1. tetragonal strontium titanate in #99: CHGNet 0.3.0 (machine-learned potential) volume 12.4 Å³/atom; vs experiment: SrTiO3 (Pm-3m): volume = 11.85 Å³/atom (diffraction)
2. orthorhombic Sr-Ca-In-Bi compound Sr<sub>2</sub>Ca<sub>2</sub>InBi in #25: DFT (r2SCAN) volume 37.5 Å³/atom
3. MgZnSnGeO6 in R3, No. 146: MACE-MPA-0 (machine-learned potential) volume 11.0 Å³/atom
4. hexagonal Bi-Cu compound BiCu in #194: WC volume 21.3 Å³/atom
5. orthorhombic Cs<sub>2</sub>Y<sub>2</sub>Cd<sub>2</sub>Te<sub>5</sub>Se in #38: PET-OMat-S+D3(BJ) (machine-learned potential) volume 35.2 Å³/atom
6. hexagonal YH<sub>2</sub>F in #191: DFT (r2SCAN) volume 13.9 Å³/atom
7. PbAs2O6 in P-31m: DFT (PBEsol) volume 12.8 Å³/atom
8. cubic Mo-Co-Al compound Mo<sub>6</sub>CoAl in #200: MACE-MPA-0 (machine-learned potential) volume 15.0 Å³/atom
9. monoclinic Co<sub>8</sub>AsP<sub>3</sub> in #6: PET-OMat-S (machine-learned potential) volume 11.1 Å³/atom
10. monoclinic Al<sub>4</sub>GaP<sub>4</sub>Sb in #8: DFT (PBE) volume 22.5 Å³/atom
11. monoclinic NaP<sub>2</sub>BiSe<sub>6</sub> in #4: DFT (PBE) volume 26.8 Å³/atom
12. Na2Ag2SeS in P4mm: PET-OMAD-S (machine-learned potential) volume 20.2 Å³/atom
13. CuAu-type NiPt: MEAM (force field) volume 13.0 Å³/atom
14. antiperovskite La<sub>3</sub>InN: DFT (PBEsol) volume 26.0 Å³/atom; vs experiment: volume = 26.96 Å³/atom (diffraction)
15. trigonal GaAl<sub>3</sub>N<sub>3</sub>P in #156: PET-OMAD-S (machine-learned potential) volume 12.7 Å³/atom
16. Hf2ZrCN2 in I4/mmm: MACE-MPA-0 (machine-learned potential) volume 12.0 Å³/atom